Calculated properties

HfZrCN (space group P3m1), Se substituting for N, 1 in 9
functional: DFT-PBE
remark: doubtful: it includes the strain energy of another functional's geometry
ΔE_sub: 3.4 eV

PdNiAl3 (space group P3m1)
functional: DFT (LDA)
length of lattice vector a: 4.067 Å
lattice constant c: 5.001 Å

monoclinic PtP2SnSe6 (space group C2, No. 5), free-standing 2D crystal, 2-layer slab
functional: DFT (LDA)
EA: 4.8 eV

Nb4WCN4 (space group P3m1), S substituting for C, 1 in 4
functional: optB88-vdW
remark: doubtful: it includes the strain energy of another functional's geometry
ΔE_sub: -0.1 eV

ScGa2AlO6 (space group R3)
functional: WC
remark: doubtful
harmonic average of the effective mass of holes over crystal directions: 2.385 m0

rutile MoO2 (space group P42/mnm, No. 136), (100) facet, film 7.0 angstroms in thickness
functional: MACE-MPA-0 (machine-learned potential)
E_surf: 1.1 J/m^2

ZnAsS (space group Pnma)
functional: DFT-r2SCAN
length of lattice vector a: 12.35 Å
unit cell dimension b: 3.683 Å
lattice constant c: 5.971 Å
density ρ: 4.217 g/cm^3
mean nearest-neighbour distance: 2.323 Å
separation of the closest pair of atoms: 2.282 Å

rhombohedral Ta3CN2 (space group R32, No. 155), neutral nitrogen vacancy, 24-atom cell, chemical potentials of the pure elements
functional: DFT-r2SCAN
formation energy E_f: 4.1 eV

NbSi3C4 (space group R3m), (11-20) surface, 6.3 Å film
functional: DFT-r2SCAN
E_vac − E_VBM: 4.6 eV

tetragonal SnCuO2 (space group P4mm, No. 99), free-standing 2D crystal, 3-layer slab
functional: PBE+D3(BJ)+U
remark: doubtful: the k-mesh, or the interpolation on it, may be too coarse
N(E) within ~0.2 eV of E_F: 0.419 states/eV per atom

tetragonal MgZn4O5 (space group I4/mmm, No. 139), (110) facet, film 6.4 angstroms in thickness
functional: DFT-PBEsol
calculated smallest direct gap: 1.712 eV
measured: Zn0.8Mg0.2O (alloy, Fm-3m): smallest direct gap 4.73 eV (film, abstract says band gap)

MoReS4, free-standing 2D crystal
functional: DFT (LDA)
workfunction: 4.7 eV

InGaN2 (space group Pmn21)
functional: PBE+D3(BJ)+SOC
remark: doubtful: it includes the strain energy of another functional's geometry
formation enthalpy: -0.3 eV/atom

Al3Ga3As4Sb2 (space group Cm)
functional: DFT-PBE
effective mass of electrons: 0.05 m0

Zn3SiSe (space group P3m1), sheet, 3 layers
functional: r²SCAN+D3(BJ)
cleavage energy: 0.4 J/m^2

trigonal Ga3AlN4 (space group P3m1, No. 156), arsenic incorporated on the nitrogen sublattice (site 3 of 4), 1-in-16 replacement
functional: DFT-r2SCAN
remark: doubtful: it includes the strain energy of another functional's geometry
ΔE_sub: 3.7 eV

tetragonal NbRu2Al (space group P4/mmm, No. 123), (110) facet, film 8.7 angstroms in thickness
functional: DFT (LDA)
E_surf: 2.6 J/m^2

orthorhombic In2GaP3 (space group Imm2, No. 44), (100) facet, film 4.0 angstroms in thickness
functional: DFT (LDA)
mean nearest-neighbour distance: 2.345 Å
vertical distance between the film's topmost and bottommost nuclei: 2.491 Å
separation of the closest pair of atoms: 2.269 Å

Zr2CN (space group R-3m), (10-10) surface, 3.8 Å film
functional: DFT-PBE
workfunction: 2.2 eV

monoclinic Sn3S4Se2 (space group Cm, No. 8), free-standing 2D crystal, 1L nanosheet
functional: PBE+D3(BJ)
cleavage energy: 0.3 J/m^2

tetragonal PbBr2 (space group P42/mnm, No. 136), (100) facet, film 14.1 angstroms in thickness
functional: PET-OMAD-S (machine-learned potential)
E_surf: 0.1 J/m^2

Ge, neutral vacancy, periodic cell with 32 atoms
functional: DFT-PBEsol
average outward displacement of the defect's nearest neighbors: -0.401 Å
largest displacement of a host atom: 0.401 Å

Sc2TiRu3 (space group P-3m1)
functional: PET-OMat-S (machine-learned potential)
G_Hill: 62.77 GPa
E_VRH: 166.5 GPa
ω_max(Γ) of the simulation cell: 267.3 cm⁻¹
energy relative to the composition-weighted average of ScRu and TiRu in their Pm-3m forms: -7.011 meV/atom
Poisson's ratio (Hill): 0.326
longitudinal sound velocity v_l (polycrystalline): 5.619 km s⁻¹

θ-TaN (space group P-6m2, No. 187), (11-20) facet, film 5.9 angstroms in thickness
functional: DFT-PBE
N(E) within ~0.2 eV of E_F: 0.565 states/eV per atom

hexagonal WVS4 (space group P-6m2, No. 187), gallium incorporated on the vanadium sublattice, 1-in-4 replacement
functional: PBE+D3(BJ)
N(E) within ~0.4 eV of E_F: 0.367 states/eV per atom
spin polarization near the Fermi level: 12.50 %
net μ_spin per cell: 2.364 Bohr magnetons
largest atomic spin magnetic moment: 0.728 Bohr magnetons

hexagonal WMoTe4 (space group P-6m2, No. 187), neutral tungsten vacancy, 24-atom cell, chemical potentials of the pure elements
functional: WC
remark: doubtful: it includes the strain energy of another functional's geometry
formation energy E_f: 2.6 eV

rhombohedral ScInN2 (space group R-3m, No. 166), neutral scandium on the indium site, 28-atom cell, chemical potentials of the pure elements
functional: DFT-PBE
formation energy E_f: -4.4 eV

In2AlP2As (space group P3m1)
functional: DFT-PBE
calculated band gap E_g: 0.8 eV

monoclinic NaOH, nitrogen incorporated on the oxygen sublattice, 1-in-8 replacement
functional: DFT-PBEsol
net μ_spin per cell: 1 Bohr magnetons

α-La3Al11, hafnium incorporated on the lanthanum sublattice (site 1 of 2), dopant: Hf, 11.1%
functional: DFT-r2SCAN
length of lattice vector a: 4.456 Å
unit cell dimension b: 9.939 Å
lattice constant c: 12.96 Å
average distance from the dopant site to its 16 nearest neighbors: 3.348 Å
atomic volume change ΔΩ/Ω_0: -2.092 %

rhombohedral Bi2Te2Se (space group R-3m, No. 166), free-standing 2D crystal, 1L nanosheet
functional: PBE+D4
E_vac − E_VBM: 5.3 eV

monoclinic GeSiO4 (space group P21, No. 4), (001) facet, film 14.3 angstroms in thickness
functional: HSE06@PBE
E_vac − E_VBM: 9.5 eV